First-principles data

Mg3ZnS4 (P-43m)
functional: DFT-HSE06
calculated band gap: 4.12 eV

Mg<sub>3</sub>BaGeN<sub>4</sub> (Cm, monoclinic)
functional: TASK
calculated band gap: 2.56 eV

alpha-PbO2-type tin dioxide (Pbcn, orthorhombic)
functional: r2SCAN+rVV10
calculated band gap: 2.13 eV
experiment: SnO2 (Pbcn): band gap 3.74 eV (film, optical transmission)

GeTe<sub>2</sub>O<sub>6</sub> (P2<sub>1</sub>/c, monoclinic)
functional: HSE06 with spin-orbit coupling
calculated band gap: 5.32 eV

chrysoberyl (beryllium aluminate)
functional: DFT-HSE06
calculated band gap: 8.38 eV
experiment: band gap 9.0 eV (single crystal, 300 K, estimate from VUV reflection and luminescence excitation spectra)

Al<sub>4</sub>ZnNi (P4/mmm, tetragonal)
functional: DFT-r2SCAN
calculated band gap: 0.00 eV

Cr<sub>3</sub>Zn<sub>3</sub>O<sub>8</sub> (R-3m, rhombohedral)
functional: DFT-r2SCAN
calculated band gap: 0.00 eV

Cd<sub>8</sub>Pt<sub>4</sub>Ca<sub>3</sub> (Fm-3m, cubic)
functional: DFT-PBEsol
calculated band gap: 0.00 eV

Zn<sub>7</sub>MgO<sub>8</sub> (Cm, monoclinic)
functional: DFT-HSE06
calculated band gap: 2.82 eV

HgCa<sub>3</sub>O<sub>4</sub> (Pmmn, orthorhombic)
functional: DFT-HSE06
calculated band gap: 1.82 eV

Li2TiSiO5 (P4/nmm)
functional: DFT-r2SCAN
calculated band gap: 3.84 eV

AlCuSeS (I2<sub>1</sub>2<sub>1</sub>2<sub>1</sub>, orthorhombic)
functional: DD-RSH-CAM with spin-orbit coupling
calculated band gap: 3.32 eV

calcium fluoride phosphate (Ca<sub>5</sub>(PO<sub>4</sub>)<sub>3</sub>F) (P6<sub>3</sub>/m, hexagonal)
functional: DD-RSH-CAM
calculated band gap: 9.86 eV

MgInAlTe4 (I-4)
functional: TASK
calculated band gap: 2.28 eV

InSrCl<sub>3</sub> (Cmcm, orthorhombic)
functional: rev-vdW-DF2
calculated band gap: 3.17 eV

Ga<sub>11</sub>O<sub>15</sub>N (P1, triclinic)
functional: TASK
calculated band gap: 3.41 eV

Mn7Pd9 (I4/mmm)
functional: DFT-r2SCAN
calculated band gap: 0.00 eV

Hf<sub>2</sub>Ba<sub>3</sub>O<sub>7</sub> (I4/mmm, tetragonal)
functional: G0W0 with spin-orbit coupling
calculated band gap: 5.66 eV

Ba2Ag2HfSe5 (C2/m)
functional: DD-RSH-CAM with spin-orbit coupling
calculated band gap: 1.07 eV

AlCaSiH (P3m1, trigonal)
functional: DFT-HSE06
calculated band gap: 0.86 eV

ScSb<sub>3</sub>Te<sub>6</sub> (R-3m, rhombohedral)
functional: HSE06+D3
calculated band gap: 0.73 eV

Mg<sub>2</sub>OTe (Pmmn, orthorhombic)
functional: DFT-HSE06
calculated band gap: 2.56 eV

NbTbEuCaO<sub>6</sub> (P-1, triclinic)
functional: DFT-HSE06
remark: 4f levels left out
calculated band gap: 1.44 eV

sulvanite-type copper tantalum telluride
functional: an optimally tuned hybrid with spin-orbit coupling
calculated band gap: 1.82 eV

monoclinic AlGaO<sub>3</sub>
functional: DFT-HSE06
calculated band gap: 5.33 eV
experiment: AlGaO3 (alloy, R-3c): band gap 6.45 eV (film, XPS energy-loss onset)

Ag<sub>2</sub>CaS<sub>2</sub> (P4<sub>1</sub>2<sub>1</sub>2, tetragonal)
functional: r2SCAN+rVV10
calculated band gap: 1.40 eV

chalcopyrite BeGeAs<sub>2</sub>
functional: DD-r2SCANH with spin-orbit coupling
calculated band gap: 1.19 eV

Pd<sub>4</sub>Fe<sub>5</sub> (I4/mmm, tetragonal)
functional: DFT-r2SCAN
calculated band gap: 0.00 eV

pyrochlore yttrium hafnate (Fd-3m, cubic)
functional: DD-r2SCANH with spin-orbit coupling
calculated band gap: 5.73 eV

Li2SiO3 (Cmc21)
functional: an optimally tuned hybrid
calculated band gap: 9.32 eV

SnZn<sub>2</sub>SiN<sub>4</sub> (Pmn2<sub>1</sub>, orthorhombic)
functional: DFT-HSE06
calculated band gap: 2.54 eV

cubic potassium aluminate
functional: DFT-HSE06
calculated band gap: 4.56 eV